rock-salt CoO (Fm$\bar{3}$m) by r²SCAN+D3 (remark: D3 may have made this false; without LO-TO splitting) => highest Γ-point phonon frequency 335 cm^-1; vs expt.: highest zone-centre phonon 335.7 cm⁻¹ (rocksalt, paramagnetic, single crystal, 295 K, infrared reflectivity)
zero-dimensional perovskite Cs$_{4}$PbBr$_{6}$ (R$\bar{3}$c), based on the r²SCAN-rVV10 crystal structure by r²SCAN+rVV10 with independent particles and HSE06's gap, where absorption reaches 1 per μm => calculated optical energy gap 4.78 eV; vs expt.: optical gap 3.6 eV (powder, 295 K, diffuse reflectance)
cotunnite-type ThS$_{2}$ by r²SCAN0 => lattice parameter a 7.272 Å, unit-cell edge length b 4.300 Å, c-axis lattice parameter 8.624 Å; vs expt.: a = 7.267, b = 4.273, c = 8.615 Å (diffraction, on the paper's own axes)
FeGdO3 (#62) by DFT-PBEsol => static dielectric constant κ 61.3
galena (PbS) (Fm-3m) by DFT-HSE06 => E$_{form}$ -0.56 eV atom⁻¹; vs expt.: formation enthalpy -98 kJ/mol (298 K)
RbPb$_{2}$Br$_{5}$ (I4/mcm) by r²SCAN+rVV10 => lattice parameter a 8.394 Å, c-axis lattice parameter 14.410 Å; vs expt.: a = 8.43, c = 14.5 Å (K3_4)
Bi$_{2}$Hg$_{3}$S$_{2}$Cl$_{8}$ (C2/m) by rev-vdW-DF2 => E$_{form}$ -0.84 eV atom⁻¹
Mn$_{3}$Ta$_{2}$O$_{8}$ (I4$_{1}$/a) by DFT-r2SCAN => E$_{form}$ -2.59 eV atom⁻¹